First-principles data

Task: estimate the PBEsol, fully quasi-harmonic result for ScHf3B2N3 in P3m1, trigonal.
Answer: mean linear thermal expansion coefficient at 300 K (full QHA, PBEsol) 6.3 ppm/K

Task: estimate the DFT (r2SCAN) result for CaNH (calcium imide) in R3m, rhombohedral.
Answer: maximum thickness-extensional electromechanical coupling k_t² 5.0 %, maximum longitudinal piezoelectric coefficient d_33 18.2 pC/N, piezoelectric coefficient e_33 along the direction of its maximum 1.26 C/m2, maximum effective transverse piezoelectric coefficient e31,f 1.92 C/m2, largest g_33 over all crystal orientations 73.6 mV m/N and max. harvester FoM e31,f²/ε 17.4 GPa

Q: What does r2SCAN+D4 give for GaTeI in Pnnm?
A: The minimum VB1–VB2 splitting over states near the VBM is 0.00 eV, the m_h* along the lightest direction is 0.36 mₑ, the VB1–VB2 splitting at the VBM is 0.00 eV and the average in-plane electron effective mass is 0.32 mₑ.

Task: estimate the HSE06+D3 result for AlH3 (aluminum hydride) in P63/mmc, hexagonal.
Answer: calculated lowest direct bandgap 3.07 eV, volumetric mass density 1.31 g/cm³ and decomposition energy (negative if stable) 274 meV atom⁻¹
In the lab, AlH3 (R-3c) shows an optical gap of 3.72 eV (powder, UV-vis diffuse reflectance absorption edge) and a density of 1.48 g/cm³.

Task: estimate the DFT (r2SCAN) result for NaAlSi3O8 in C2, monoclinic.
Answer: high-frequency dielectric constant 2.20, min. optical phonon freq. 51 cm⁻¹, ω_max(Γ) with LO–TO splitting 1180 cm⁻¹ and Pekar factor 1/ε_∞ − 1/ε_0 0.276

Q: What does r2SCAN, from the optical spectrum give for Li2InSn2 in I4/mmm, tetragonal?
A: The plasma frequency of the conduction electrons is 7.67 eV.

Task: estimate the DFT (r2SCAN) result for Li6Nd8Ti16O47 in Pm.
Answer: V/N 12 A^3/atom

Task: estimate the DFT (r2SCAN) result for PbSn2GeS4 in Pmc21, orthorhombic.
Answer: V/N 25 A^3/atom

Q: What does hybrid DFT (HSE06) give for zircon-type tantalum borate?
A: The calculated lowest direct bandgap is 5.30 eV and the volumetric mass density is 8.05 g/cm³.
When it is measured, the density is 7.86 g/cm³ (behierite).

Q: What does r2SCAN, from the optical spectrum give for Fe2P-type palladium silicide?
A: The plasma frequency of the conduction electrons is 4.51 eV.
Measurements on Pd2Si (P-62m) find a plasma energy of 2.8 eV (Drude fit to optical constants).

Q: What does DFT-PBEsol give for ThGeS in I4/mmm?
A: The phonon-limited resistivity along the most conductive direction at 300 K is 13.87 μΩ·cm, the ratio of the resistivity along the least conductive direction to that along the most conductive is 9.97, the phonon-limited electrical resistivity at 77 K from the Ziman formula is 3.52 μΩ·cm, the phonon-limited TCR at 300 K is 0.35 % per K, the τ_Drude(300 K) is 11.1 fs and the Drude plasma frequency ω_p from PBEsol is 4.73 eV.

Task: estimate the r2SCAN+rVV10 result for BaPb2Cl6 in P-62m, hexagonal.
Answer: magnetic moment per atom 0.0 μ_B/atom